First-principles data

Q: What does B1WC give for PuBr3-type NdBr3?
A: The maximum site-projected spin moment is 2.852 μB.

Task: estimate the r²SCAN result for Mn2O3 in R-3 (-2% biaxial strain in the (0001) plane).
Answer: maximum site-projected spin moment 4.696 μB
Measurements on unstrained Mn2O3 (Pbca) find an ordered moment of 3.3 μB (for Mn, 2 K, neutron powder diffraction).

Task: estimate the HSE result for GeSc2Te4 in I-4.
Answer: theoretical lowest direct bandgap 1.494 eV and mh* (harmonic average over directions) 0.645 m0

Task: estimate the vdW-DF-cx result for bismuthinite (Bi2S3) in Pnma (-2% [001] uniaxial strain).
Answer: theoretical lowest direct bandgap 1.280 eV
In experiments on Bi2S3 (Pnma), the smallest direct gap is 1.7 eV (electrodeposited film).

Q: What does DFT-LDA give for AlB4N5 in I-4m2 (-1.5% biaxial strain in the (100) plane)?
A: The theoretical band gap Eg is 3.09 eV.

Task: estimate the HSE result for TiIr2 in Cmmm.
Answer: E_f -0.93 eV atom⁻¹

Q: What does r²SCAN give for Ba2AsBr in R-3m?
A: The bulk modulus is 27 GPa.

Task: estimate the MACE-MPA-0 (machine-learned potential) result for MgNi2Ga in Fm-3m.
Answer: cell volume per atom 13.1 A^3/atom

Task: estimate the DFT-LDA result for Hf2VS2Se4 in P-3m1 (uniaxially strained by +1.6% along [0001], zero transverse strain).
Answer: DOS within ~0.2 eV of EF 0.250 states/eV per atom, spin polarization around the Fermi energy 67.78 % and maximum site-projected spin moment 1.118 μB

Q: What does TASK give for TiO2 in P6_3/mmc (remark: doubtful)?
A: The mh* (harmonic average over directions) is 1.564 m0.
Experimentally, TiO2 (anatase, I41/amd) has a hole mass of 0.8 m_e (298 K).

Task: estimate the r²SCAN result for Nb6Fe7 in R-3m (at a pressure of 2 GPa).
Answer: DOS within ~0.4 eV of EF 0.921 states/eV per atom, spin polarization around the Fermi energy 5.01 % and maximum site-projected spin moment 2.347 μB

Task: estimate the MACE-MPA-0 (machine-learned potential) result for Lu2Fe2O3Se2 in I4/mmm (remark: without LO-TO splitting).
Answer: highest phonon wavenumber at q = 0 (without LO–TO splitting) 506 1/cm